Computed values

- Li₂SeO (P6₃mc, no. 186): MACE-MPA-0 (machine-learned potential) average volume per atom 14 Å^3/atom
- α-Bi₂SeO₅ (Aem2, no. 39), +0.5% [001] uniaxial strain: optB88-vdW electron effective mass m* 0.61 mₑ
- Pb₂RuTiO₆ (lead ruthenium titanium oxide) (I4/m, no. 87): DFT-PBEsol formation energy per atom -1.7 eV per atom
- hcp gold (P6₃/mmc, no. 194): DFT-PBE mean density of states in a window of roughly ±0.2 eV centred on EF 0.296 states/eV per atom, average Fermi velocity 13.01 10⁵ m/s
- boron nitride (BN) (P6̄m2, no. 187), (0001)-plane biaxial strain: -1%: DFT (LDA) (remark: doubtful: the k-points may have missed a band edge, or a crossing of bands) electron effective mass m* 0.81 mₑ
- YSc₂InN₄ (yttrium scandium indium nitride) (Pmm2, no. 25): DFT-PBEsol formation energy per atom -1.4 eV per atom
- CuSbPCl (P3m1, no. 156), (0001)-plane biaxial strain: -0.75%: PBE+D3(BJ) (remark: doubtful) ε⊥ (normal to the (0001) plane) 0.887 %
- alpha-anhydrous zinc sulfate, (100)-plane biaxial strain: -2%: DFT-PBE lattice parameter a 8.820 Å, cell length b 6.698 Å, lattice parameter c 4.748 Å, density 3.823 g/cc, average nearest-neighbor distance 1.571 Å, shortest Zn nearest-neighbour distance 1.990 Å [observed: ZnSO4 (Pnma): a = 8.604, b = 6.746, c = 4.774 Å (diffraction, on the paper's own axes); unstrained ZnSO4 (Pnma): density 3.8 g/cm³]
- GeSi₃C₃Sn (Pm, no. 6): PET-OMat-S (machine-learned potential) formation energy per atom 0.3 eV per atom
- monoclinic indium monoselenide: PBE+D3(BJ) Hill shear modulus 18.75 GPa, E_VRH 47.37 GPa, ν (Hill average) 0.263
- InAl4GaN6 (P3m1): DFT (LDA) average volume per atom 11 Å^3/atom
- AlIn₂P₂As (Imm2, no. 44), same cell size and shape as In₂GaP₂As: HSE06@PBE calculated min. direct gap 1.960 eV
- silicon-II, +4.5% [110] uniaxial strain: GFN1-xTB (tight binding) (remark: without LO-TO splitting) highest optical phonon frequency at Γ 265 cm-1 [observed: unstrained Si (diamond, Fd-3m): highest zone-centre phonon 15.56 THz (Raman spectroscopy)]
- zinc-blende aluminum antimonide: DFT-PBE ν (Hill average) 0.251, hardness (Vickers, empirical estimate) 4.411 GPa, longitudinal sound speed in the polycrystalline material 4.660 km/s, shear sound speed (polycrystalline) 2.687 km/s, θD from the mean sound velocity 284.2 K [observed: Poisson's ratio 0.268 (isotropic average of measured elastic constants), Knoop hardness 413 kgf/mm², or 4.05 GPa (zincblende, 300 K), longitudinal speed of sound 4.91 km/s, transverse speed of sound 2.84 km/s, Debye temperature 292 K (referred to 0 K)]
- CrTa intermetallic (Cmmm, no. 65), same cell size and shape as GaTa: DFT-PBE (remark: without LO-TO splitting) highest optical phonon frequency at Γ 189 cm-1
- TiGeSi2N4O2 (P1), +2% uniaxial strain along [010]: PET-OMAD-S (machine-learned potential) strain energy Es 2.515 meV atom⁻¹, σ_uniaxial (tensile > 0) 3.046 GPa